Calculated properties

hexagonal Li2Ca intermetallic (space group P6_222)
functional: DFT-r2SCAN
volume: 29 Å³ per atom
lab value: Li2Ca (Fd-3m): volume 28.94 Å³/atom (diffraction)

monoclinic manganese iron tin antimonide Mn3FeSnSb3 (space group C2/c)
functional: DFT-r2SCAN
volume: 21 Å³ per atom

trigonal barium iron niobium oxide Ba3FeNb2O9 (space group P-3m1)
functional: r2SCAN+U
volume: 14 Å³ per atom

tetragonal erbium oxyfluoride (ErOF) (space group P4/nmm)
functional: DFT-r2SCAN
volume: 11 Å³ per atom

tetragonal bismuth nickel cobalt oxide Bi4NiCoO8 (space group P4/n)
functional: r2SCAN+U
volume: 15 Å³ per atom

rhombohedral magnesium titanium nitride MgTiN2 (space group R-3m)
functional: r2SCANh
volume: 10 Å³ per atom

triclinic manganese tungsten oxide MnWO5 (space group P-1)
functional: r2SCAN+rVV10
volume: 10 Å³ per atom

tetragonal YGa6 intermetallic (space group P4/nbm)
functional: DFT-PBE
volume: 19 Å³ per atom
lab value: volume 19.07 Å³/atom (diffraction)